Relaxed structures from a DFT study of HfS2 (P-3m1) with Nb on 2.08% of the Hf sites (3.1×10²⁰ cm⁻³); bulk layered crystal, periodic array of neutral dopants, at the undoped r2SCAN+rVV10 lattice

They can include metastable forms, forms that only their symmetry keeps from distorting, and reference structures, such as a clean host or a free molecule. Many lattices were held, and may come from another functional.

A doped cell (47 Hf, 1 Nb and 96 S atoms, net moment 1 μB), relaxed in r2SCAN+rVV10 on the undoped crystal's lattice:
144
Lattice="7.2609 12.5762 0 -7.2609 12.5762 0 0 0 17.6403" pbc="T T T"
Nb 0 0 0
Hf -1.805 3.127 0
Hf 1.805 3.127 0
Hf -3.63 6.288 0
Hf 0 6.286 0.001
Hf 3.63 6.288 0
Hf -5.455 9.449 0
Hf -1.817 9.433 0.001
Hf 1.817 9.433 0.001
Hf 5.455 9.449 0
Hf -3.65 12.576 0
Hf 0 12.576 0
Hf 3.65 12.576 0
Hf -1.817 15.719 -0.001
Hf 1.817 15.719 -0.001
Hf 0 18.867 -0.001
S 0 2.06 1.434
S -1.812 5.232 1.429
S 1.812 5.232 1.429
S -3.636 8.39 1.429
S 0 8.384 1.431
S 3.636 8.39 1.429
S -5.477 11.546 1.434
S -1.823 11.53 1.429
S 1.823 11.53 1.429
S 5.477 11.546 1.434
S -3.641 14.666 1.432
S 0 14.673 1.433
S 3.641 14.666 1.432
S -1.815 17.816 1.433
S 1.815 17.816 1.433
S 0 20.973 1.432
S 0 4.191 4.446
S -1.816 7.336 4.445
S 1.816 7.336 4.445
S -3.632 10.481 4.446
S 0 10.481 4.445
S 3.632 10.481 4.446
S -5.447 13.624 4.447
S -1.816 13.625 4.447
S 1.816 13.625 4.447
S 5.447 13.624 4.447
S -3.63 16.768 4.447
S 0 16.768 4.448
S 3.63 16.768 4.447
S -1.815 19.913 4.447
S 1.815 19.913 4.447
S 0 23.057 4.447
Hf 0 0 5.881
Hf -1.815 3.144 5.88
Hf 1.815 3.144 5.88
Hf -3.63 6.288 5.879
Hf 0 6.288 5.878
Hf 3.63 6.288 5.879
Hf -5.446 9.432 5.88
Hf -1.815 9.432 5.878
Hf 1.815 9.432 5.878
Hf 5.446 9.432 5.88
Hf -3.63 12.576 5.88
Hf 0 12.576 5.879
Hf 3.63 12.576 5.88
Hf -1.815 15.72 5.88
Hf 1.815 15.72 5.88
Hf 0 18.864 5.88
S 0 2.097 7.313
S -1.815 5.24 7.312
S 1.815 5.24 7.312
S -3.63 8.385 7.312
S 0 8.384 7.311
S 3.63 8.385 7.312
S -5.445 11.528 7.313
S -1.815 11.527 7.312
S 1.815 11.527 7.312
S 5.445 11.528 7.313
S -3.631 14.672 7.313
S 0 14.672 7.313
S 3.631 14.672 7.313
S -1.816 17.817 7.313
S 1.816 17.817 7.313
S 0 20.961 7.313
S 0 4.192 10.328
S -1.816 7.336 10.327
S 1.816 7.336 10.327
S -3.631 10.48 10.328
S 0 10.481 10.327
S 3.631 10.48 10.328
S -5.445 13.624 10.327
S -1.815 13.625 10.329
S 1.815 13.625 10.329
S 5.445 13.624 10.327
S -3.63 16.768 10.329
S 0 16.768 10.329
S 3.63 16.768 10.329
S -1.815 19.912 10.329
S 1.815 19.912 10.329
S 0 23.056 10.327
Hf 0 0 11.759
Hf -1.815 3.144 11.76
Hf 1.815 3.144 11.76
Hf -3.63 6.288 11.762
Hf 0 6.288 11.76
Hf 3.63 6.288 11.762
Hf -5.446 9.432 11.76
Hf -1.815 9.432 11.76
Hf 1.815 9.432 11.76
Hf 5.446 9.432 11.76
Hf -3.63 12.576 11.76
Hf 0 12.576 11.762
Hf 3.63 12.576 11.76
Hf -1.815 15.72 11.763
Hf 1.815 15.72 11.763
Hf 0 18.864 11.763
S 0 2.095 13.193
S -1.815 5.24 13.193
S 1.815 5.24 13.193
S -3.63 8.385 13.193
S 0 8.384 13.193
S 3.63 8.385 13.193
S -5.447 11.529 13.193
S -1.816 11.528 13.193
S 1.816 11.528 13.193
S 5.447 11.529 13.193
S -3.632 14.671 13.195
S 0 14.672 13.195
S 3.632 14.671 13.195
S -1.816 17.817 13.195
S 1.816 17.817 13.195
S 0 20.962 13.195
S 0 4.18 16.209
S -1.815 7.336 16.207
S 1.815 7.336 16.207
S -3.641 10.486 16.209
S 0 10.48 16.207
S 3.641 10.486 16.209
S -5.477 13.606 16.206
S -1.823 13.623 16.211
S 1.823 13.623 16.211
S 5.477 13.606 16.206
S -3.636 16.762 16.211
S 0 16.768 16.209
S 3.636 16.762 16.211
S -1.812 19.92 16.211
S 1.812 19.92 16.211
S 0 23.093 16.206
